PdNi2CoIn2 (Cmmm) / PET-OMat-S (machine-learned potential) / average volume per atom: 17.5 A^3/atom
KSeO4 (P-1, No. 2) / HSE06 / calculated minimum vertical band gap: 5.401 eV
HfNb3O8 (R-3m, No. 166) / MACE-MPA-0 (machine-learned potential) / polycrystalline shear modulus in the Voigt-Reuss-Hill approximation: 75.12 GPa / polycrystalline Young's modulus (Hill): 206.9 GPa / elastic tensor component C11: 383.8 GPa / elastic tensor component C12: 207.6 GPa / elastic tensor component C13: 252.8 GPa / elastic tensor component C33: 326.7 GPa
Co3Pd2Si5 (P4/mmm, No. 123) / r2SCAN / average volume per atom: 11.8 A^3/atom
SiSe2 (Ibam, No. 72), at a pressure of 4 GPa / rev-vdW-DF2 / average volume per atom: 23.3 A^3/atom [experiment: SiSe2 (Ibam) at ambient pressure: volume 28.25 Å³/atom (diffraction)]
CO2 (Pnma, No. 62) / rev-vdW-DF2 / hole eff. mass (directional harmonic avg.): 3.844 m₀
Sr2BiTaO6 (Fm-3m, No. 225) / SCAN / hole eff. mass (directional harmonic avg.): 0.335 m₀
Mn5Pb2Al (I4/mmm, No. 139) / r2SCAN (remark: doubtful) / heat of formation: 0.12 eV atom⁻¹
C20H14N2 (P-1, No. 2), at a pressure of 3 GPa / rVV10 / hole eff. mass (directional harmonic avg.): 2.467 m₀
Cd4Mg3S6Se (R3m, No. 160) / HSE06 / average volume per atom: 24.8 A^3/atom
CsTlMnCl4Br2 (I-4m2) / TASK / highest spin magnetic moment among all atomic sites: 3.398 μB
HfSnSe2Te2 (Cm, No. 8) / r2SCAN+D3(BJ) / Sn-site bond length averaged over the 6 nearest neighbours: 2.847 Å
Sn2TiO4 (P4_2/mbc, No. 135), +1.5% [110] uniaxial strain / PET-OMAD-S (machine-learned potential) / average volume per atom: 15.2 A^3/atom
ScCu2GeP (I4mm), on the lattice of YCu2GeP / MS-B86bl / electronic DOS in a window of about ±0.2 eV centered on the Fermi energy: 0.492 states/eV per atom
beta-ZrSi (Cmcm) / LDA (remark: doubtful: it includes the strain energy of another functional's geometry) / heat of formation: -1.02 eV atom⁻¹ [experiment: ZrSi (phase not stated): formation enthalpy -159 kJ/mol]
Cu2SiSe3 (Cc, No. 9), +0.75% isotropic strain within the (010) plane / MACE-MPA-0+D3(BJ) (machine-learned potential) / average volume per atom: 20.4 A^3/atom
B19 MgCd / PBEsol / compression modulus: 51 GPa
LaRh2O6 (P-31m), -2.4% biaxial strain in the (10-10) plane / PBEsol+DMFT / largest lasting magnetic moment of any d shell in the paramagnetic regime: 0.529 μB / largest instantaneous d-shell moment m_inst: 1.485 μB / ratio of the quasiparticle effective mass to the band mass: 1.454
In2CO (R-3m, No. 166) / PBEsol / average volume per atom: 14.7 A^3/atom
Ca4Hf3RuO12 (P4/mmm) / r2SCAN / average volume per atom: 13.1 A^3/atom
PtCu2 (P-3m1, No. 164) / r2SCAN / electronic DOS in a window of about ±0.2 eV centered on the Fermi energy: 0.341 states/eV per atom / average electron speed at the Fermi level: 8.654 10⁵ m/s
PbCrF6 (R-3) / MS-B86bl / electronic DOS in a window of about ±0.2 eV centered on the Fermi energy: 0.787 states/eV per atom / near-E_F spin polarization: 100 % / highest spin magnetic moment among all atomic sites: 2.028 μB
Fe8GaGe2 (Immm, No. 71) / PBEsol (remark: doubtful: it relaxed to a cell whose proportions differ from the given one's by over 8%) / heat of formation: -0.04 eV atom⁻¹
HfV2CrC4 (R3m) / PBEsol / average volume per atom: 9.4 A^3/atom
TiFePd2 (I4/mmm) / PET-OMat-S (machine-learned potential) / lowest zone-center optical phonon frequency (negative if imaginary): 108.7 cm^-1
In2O3 (C2/m, No. 12), +1.5% isotropic strain within the (001) plane / HSE06 / calculated minimum vertical band gap: 2.117 eV [experiment: unstrained In2O3 (cubic, Ia-3): band gap 2.8 eV]
Al3B3N5As (Cm) / r2SCAN+rVV10 / electronic DOS in a window of about ±0.4 eV centered on the Fermi energy: 0.086 states/eV per atom
CoNiGe2Si2 (R3m, No. 160), +1% isotropic strain within the (0001) plane / PET-OMat-S (machine-learned potential) / average volume per atom: 14.3 A^3/atom
WTa5Al2 (P-4m2, No. 115) / HISS / calculated band gap: 0.00 eV
K2Cu2STe (Amm2, No. 38) / HSE06 / average volume per atom: 32.3 A^3/atom
C3Se8 (P-1, No. 2), at a pressure of 1 GPa / HSE06+D3 / calculated band gap: 1.78 eV
PdNi2In (P4/mmm, No. 123), +1% isotropic strain within the (001) plane / PBEsol / electronic DOS in a window of about ±0.2 eV centered on the Fermi energy: 1.034 states/eV per atom / average electron speed at the Fermi level: 2.451 10⁵ m/s / near-E_F spin polarization: -39.70 % / highest spin magnetic moment among all atomic sites: 0.260 μB / total energy per atom referenced to zero strain: 1.334 meV/atom / average in-plane stress (tensile positive): 1.483 GPa